- cubic Nb6PtAg in Pm-3: PET-OMAD-S (machine-learned potential) (remark: without LO-TO splitting) top zone-centre optical mode 243 cm⁻¹
- monoclinic Mg5ZnS2Te4 in Cm: DFT (r2SCAN) effective mass of electrons 0.23 m0
- orthorhombic Na2LiTlI4 in Cmmm: r2SCAN+D3(BJ) formation energy -1.4 eV per atom
- TaN in Pm-3m: AM05 mean atomic volume 12 Å³ per atom [experiment: TaN (P6/mmm): volume 11.31 Å³/atom (diffraction)]